OFR2 run on tetragonal Ti4NiAg (P4/mmm), -2% biaxial strain in the (110) plane finished: DOS near EF (about ±0.2 eV) = 0.651 states/eV per atom
MS2 run on tetragonal Ir4CoAl5 (P4/mmm), +2.4% biaxial strain in the (001) plane, other dimensions held finished: DOS near EF (about ±0.2 eV) = 0.199 states/eV per atom, spin polarisation in the vicinity of the Fermi level = 24.39 %, largest on-site spin moment = 0.863 μ_B
DFT (PBEsol) run on orthorhombic MgIrRuMnC (Pmmm) (remark: not the ground state) finished: DOS near EF (about ±0.2 eV) = 0.695 states/eV per atom, spin polarisation in the vicinity of the Fermi level = -12.57 %, modulus of rigidity (Hill average) = 121.0 GPa, Young's modulus E in the Hill approximation = 302.6 GPa, largest on-site spin moment = 2.155 μ_B, Poisson's ratio νH in the Hill approximation = 0.250
DFT-LDA run on tetragonal Ti2Co4InAl (P4/mmm) finished: DOS near EF (about ±0.2 eV) = 0.806 states/eV per atom, spin polarisation in the vicinity of the Fermi level = 15.44 %, largest on-site spin moment = 0.326 μ_B
HSE06 hybrid DFT run on Ag (Im-3m) finished: DOS near EF (about ±0.2 eV) = 0.243 states/eV per atom, mean Fermi velocity ⟨vF⟩ = 16.28 10⁵ m/s
DFT (PBEsol) run on orthorhombic RuCuAl (Imma) finished: DOS near EF (about ±0.2 eV) = 0.833 states/eV per atom, spin polarisation in the vicinity of the Fermi level = -16.48 %, largest on-site spin moment = 0.462 μ_B
DFT-LDA run on rhombohedral Ta5Cr2 (R-3m), +1.5% biaxial strain in the (0001) plane finished: DOS near EF (about ±0.2 eV) = 1.073 states/eV per atom
SCAN run on monoclinic GeTe3 (P2_1/m) finished: DOS near EF (about ±0.2 eV) = 0.526 states/eV per atom
r2SCAN meta-GGA run on monoclinic MnAu2 (C2/m) finished: DOS near EF (about ±0.2 eV) = 0.374 states/eV per atom, largest on-site spin moment = 4.243 μ_B; vs observed: MnAu2 (I4/mmm): ordered moment 3.5 μB (for Mn)
DFT (PBEsol) run on monoclinic FeCo3Si2 (C2/m), at 7.5 GPa finished: DOS near EF (about ±0.2 eV) = 0.907 states/eV per atom, spin polarisation in the vicinity of the Fermi level = -38.67 %, largest on-site spin moment = 2.350 μ_B
DFT (PBEsol) run on Sc4CoAg2Ga (R-3m), on the lattice of Sc4CoCu2Ga finished: DOS near EF (about ±0.2 eV) = 0.654 states/eV per atom
SCAN+rVV10 run on tetragonal PtCu2Al (P4/mmm) finished: DOS near EF (about ±0.2 eV) = 0.373 states/eV per atom, mean Fermi velocity ⟨vF⟩ = 6.738 10⁵ m/s
vdW-DF-C09 run on HfAlGe (Cmcm), +1.5% biaxial strain in the (001) plane, other dimensions held finished: DOS near EF (about ±0.2 eV) = 0.427 states/eV per atom
DFT (PBEsol) run on orthorhombic Fe4Co2PtNi3 (Amm2), at 9 GPa finished: DOS near EF (about ±0.2 eV) = 0.828 states/eV per atom, spin polarisation in the vicinity of the Fermi level = -27.90 %, largest on-site spin moment = 2.618 μ_B
r²SCAN+SOC run on tetragonal TaCr7 (I4/mmm), at 6 GPa finished: DOS near EF (about ±0.2 eV) = 0.556 states/eV per atom
M06-SX run on trigonal SnTaMoS6 (P3m1) finished: DOS near EF (about ±0.2 eV) = 0.179 states/eV per atom
HSE06 hybrid DFT run on rhombohedral RuPtGe2Si2 (R-3m) finished: DOS near EF (about ±0.2 eV) = 0.342 states/eV per atom
HISS run on tetragonal Sc5Cu4Al (P4/mmm), +1.5% uniaxial strain along [100] finished: DOS near EF (about ±0.2 eV) = 0.494 states/eV per atom
DFT (PBEsol) run on AmOI, 2D sheet (remark: doubtful) finished: DOS near EF (about ±0.2 eV) = 1.782 states/eV per atom, spin polarisation in the vicinity of the Fermi level = 100 %
HSE06 hybrid DFT run on tetragonal Nb3Mo5 (P4/mmm) finished: DOS near EF (about ±0.2 eV) = 0.385 states/eV per atom, modulus of rigidity (Hill average) = 110.0 GPa, Young's modulus E in the Hill approximation = 287.6 GPa, elastic stiffness coefficient c11 = 468.4 GPa, elastic stiffness coefficient c12 = 134.5 GPa, elastic stiffness coefficient c13 = 147.7 GPa
r²SCAN+rVV10 run on tetragonal Cd3SeTe2 (I4/mmm), at 3 GPa finished: DOS near EF (about ±0.2 eV) = 0.292 states/eV per atom
r2SCAN meta-GGA run on trigonal Mo2Ru3 (P3m1), at 12 GPa finished: DOS near EF (about ±0.2 eV) = 0.841 states/eV per atom
r2SCAN meta-GGA run on trigonal Hf2Ni3CuGa2 (P3m1) finished: DOS near EF (about ±0.2 eV) = 0.368 states/eV per atom
LDA (VWN) run on SrAuAs (P-6m2), -2.4% biaxial strain in the (0001) plane finished: DOS near EF (about ±0.2 eV) = 0.296 states/eV per atom, mean Fermi velocity ⟨vF⟩ = 4.019 10⁵ m/s
AM05 run on hexagonal Hf3Co2Ag3 (P-62m) finished: DOS near EF (about ±0.2 eV) = 0.636 states/eV per atom
revTPSS run on delta-Pd2Al3, +1.12% shear strain between [0001] and [11-20] finished: DOS near EF (about ±0.2 eV) = 0.239 states/eV per atom
revTPSS run on tetragonal CdSnSTe (P4/mmm), at 2 GPa finished: DOS near EF (about ±0.2 eV) = 0.168 states/eV per atom, mean Fermi velocity ⟨vF⟩ = 7.624 10⁵ m/s
DFT (PBEsol) run on fcc Ta finished: DOS near EF (about ±0.2 eV) = 1.210 states/eV per atom, mean Fermi velocity ⟨vF⟩ = 5.705 10⁵ m/s
DFT (PBEsol) run on tetragonal Hf2N (I4_1/amd) finished: DOS near EF (about ±0.2 eV) = 0.409 states/eV per atom
PBEsol+SOC run on orthorhombic LaVO3 (Imma) finished: DOS near EF (about ±0.2 eV) = 0.745 states/eV per atom, largest on-site spin moment = 1.256 μ_B, maximum on-site orbital magnetic moment (absolute value) = 0.034 μ_B; vs observed: LaVO3 (distorted perovskite): ordered moment 1.3 μB (for V, 4.2 K, neutron diffraction)
r²SCAN+SOC run on trigonal HfZr3Sb2P2 (P3m1), -1% biaxial strain in the (10-10) plane finished: DOS near EF (about ±0.2 eV) = 0.233 states/eV per atom
DFT-LDA run on tetragonal MgZnGa (I4mm) finished: DOS near EF (about ±0.2 eV) = 0.367 states/eV per atom